Simulation summary

compound; symmetry; system; method; remark; volume [Å³ per atom]; observed
CdSn3TeSSe2; Amm2; -; r2SCAN meta-GGA; -; 28.0; -
Li2GeF6; P-31m; -; PET-MAD-S 1.6 (machine-learned potential); -; 9.6; Li2GeF6 (P321): volume 10.48 Å³/atom (diffraction)
Pd7V; I4/mmm; -; GFN1-xTB (tight binding); -; 14.9; -
BiLi2SbTe4; P2/m; -; SevenNet-0 (machine-learned potential); -; 29.3; -
LaO4Ta; C2/c; -; GGA-PBEsol; -; 13.5; LaO4Ta (Cmc21): volume 13.61 Å³/atom (diffraction)
CdPbSTe; R3m; -; r2SCAN meta-GGA; -; 32.8; -
Cl6MgV2; C2/m; -; optPBE-vdW; not the ground state; 22.3; -
Ca6S5Se; C2/m; at 8 GPa; GGA-PBEsol; -; 20.5; -
Co2IrV3; C2/m; -; vdW-DF3-opt2; -; 12.2; -
D022 Al3Nb; -; -2.4% biaxial strain in the (110) plane; r2SCAN meta-GGA; -; 15.1; -
BaSn3Te4; Pm-3m; -; GGA-PBEsol; -; 34.1; -
MgHgS2; R-3m; +1% biaxial strain in the (0001) plane; GGA-PBEsol; -; 24.3; -
Au5InSb; P4/mmm; -; r2SCAN meta-GGA; -; 20.3; -
SiV; P213; -; r2SCAN meta-GGA; -; 13.1; -
GaSiTi; Cmcm; -; GGA-PBEsol; -; 14.7; -
AsRh4Sb3Se4; R3; -; GGA-PBEsol; -; 19.0; -
CdMgSSe; R3m; +1.5% biaxial strain in the (0001) plane; MS-PBEl; -; 26.8; -
Co2GeRhY2; C2/m; -; GGA-PBEsol; -; 15.9; -
RbFeSe2; C2/c; -; MACE-MPA-0 (machine-learned potential); -; 28.8; -
t-HfO2; -; -1.5% biaxial strain in the (110) plane; r2SCAN meta-GGA; -; 10.7; unstrained HfO2 (P21/c): volume 11.53 Å³/atom (diffraction)
FINa; I4/mmm; -; r2SCAN meta-GGA; -; 24.1; -
RhSSc; F-43m; -; MS2; -; 17.3; -
β-BeO; -; -; BEEF-vdW; -; 7.4; volume 6.97 Å³/atom (diffraction)
Ba2CaSrTe4; Cmmm; -; r2SCAN meta-GGA; -; 39.9; -